When MoTe2 in C2/m is calculated with r²SCAN+rVV10, the formation energy is -0.29 eV/atom. In experiments on MoTe2 (P21/m), the formation enthalpy is -84 kJ/mol (powder, 298.15 K, quoted from O'Hare and Hope).
When kawazulite (Bi$_2$SeTe$_2$) is calculated with RPA@r²SCAN, the formation energy is -0.32 eV/atom. As measured, Bi2SeTe2 (R-3m) has a formation enthalpy of -101.6 kJ/mol (powder, 298 K, EMF of concentration cells).
We ran MACE-MPA-0 (machine-learned potential) on Hf$_2$VSe$_4$Te$_2$ in Cm (remark: doubtful: it includes the strain energy of another functional's geometry) and found that its formation energy is -0.96 eV/atom.
We ran r2SCAN on Cu2Ga2STe3 in Pc (P1 order with 42% unlike pairs) and found that its formation energy is -0.40 eV/atom.
We ran r2SCAN on Mn$_2$In in Cmcm (remark: not the ground state; doubtful: it relaxed to a cell whose proportions differ from the given one's by over 8%) and found that its formation energy is 0.01 eV/atom.
We ran HSE06 on ordered In$_{0.75}$Ga$_{0.25}$Sb in P4/mmm (remark: doubtful: it includes the strain energy of another functional's geometry) and found that its formation energy is 0.03 eV/atom.
When Ta6C3N in R3 is calculated with PBEsol, the formation energy is -0.76 eV/atom.
When BaV4O6 in P4/mmm is calculated with LDA (remark: doubtful: it includes the strain energy of another functional's geometry), the formation energy is -2.74 eV/atom.
When ordered Hg$_{0.5}$Mg$_{0.5}$S$_{0.25}$Se$_{0.75}$ in P3m1 is calculated with PBEsol, the formation energy is -0.72 eV/atom.
When Ni4SnSb in P4mm is calculated with SevenNet-l3i5 (machine-learned potential), the formation energy is -0.18 eV/atom.
We ran r2SCAN on Ag4Ge in P4/nbm and found that its formation energy is 0.18 eV/atom.
When IrPtAg$_2$Al$_4$ in P4mm is calculated with LDA (remark: doubtful: it includes the strain energy of another functional's geometry), the formation energy is -0.50 eV/atom.